Crystal & Space group & Case & Functional & Remark & Result & expt. \\
\hline
NbVS4 & - & 2D sheet, uniaxial strain εxx = -1%, x ∥ shortest lattice vector & LDA & - & N(E) within ~0.2 eV of EF 0.901 states/eV per atom; largest on-site spin moment 0.001 μB & - \\
CuNiLa2Sb4 & P-4m2 & - & PET-OMat-S (machine-learned potential) & - & enthalpy of formation -0.7 eV per atom & - \\
Al5ScN6 & R32 & - & LAK & doubtful: it includes the strain energy of another functional's geometry & enthalpy of formation -1.5 eV per atom & - \\
η2-CuAl & - & - & PBEsol & - & average volume per atom 14 Å³ per atom & volume = 14.03 Å³/atom (diffraction) \\
TlCr3B4 & Pmmm & - & PBEsol & - & ρ_calc 8.651 g/cc; average distance from each atom to its closest neighbor 2.011 Å; lattice parameter a 2.913 Å; lattice parameter b 2.922 Å; c 9.102 Å; average distance from the Tl site to its 2 nearest neighbors 2.764 Å & - \\
WNb3Se7Te & P3m1 & +0.75% biaxial strain in the (0001) plane & PBE+D3(BJ) & - & E_strained − E_unstrained 1.162 meV atom⁻¹; average in-plane stress (tensile positive) 1.324 GPa & - \\
rhombohedral Bi & R-3m & at 1.5 GPa & SevenNet-l3i5 (machine-learned potential) & - & average volume per atom 36 Å³ per atom & Bi (R-3m) at ambient pressure: volume = 35.38 Å³/atom (diffraction) \\
CdI2-type magnesium dibromide & P-3m1 & - & r2SCAN+D4 & - & theoretical minimum direct band gap 5.231 eV & band gap = 8.2 eV \\